First-principles data

When SnO2 (P42/mnm) is measured, the ionisation energy is 8.6 eV. a (001)-oriented cubic SnO2 surface (space group Pa-3) (5.1 Å thick film) was studied in DFT (PBEsol), where its valence band maximum below the vacuum level equals 7.35 eV.
Within hybrid DFT (HSE06), the (11-20) surface of AuCrS2 (space group R-3m) (7.1 Å film) is found to have a valence band maximum below the vacuum level of 6.03 eV.
Within PBE+D3(BJ), a two-dimensional crystal of MnBi2Te4 (space group R-3m) (1L) is found to have a valence band maximum below the vacuum level of 4.67 eV.
Within DFT (PBE), a sheet of InI is found to have a valence band maximum below the vacuum level of 4.88 eV.
The (11-20) surface of SnSi2Ge3 (space group P3m1) (6.1 Å film, hydrogen-capped) was studied in DFT (PBEsol), where its valence band maximum below the vacuum level equals 4.67 eV.
Experiment gives Ge2SSe (alloy, Pnma) an ionisation energy of 5.6 eV (XPS). A two-dimensional crystal of Ge2SSe (space group Pmc2_1) (2L) was studied in rev-vdW-DF2, where its valence band maximum below the vacuum level equals 4.91 eV.
The (010) surface of Ga3AlN2P2 (space group Cm) (3.5 Å film) was studied in DFT (r2SCAN), where its valence band maximum below the vacuum level equals 6.00 eV.
Within DFT (r2SCAN), the (001) surface of BiS2 (space group C2/m) (22.0 Å film) is found to have a valence band maximum below the vacuum level of 5.20 eV.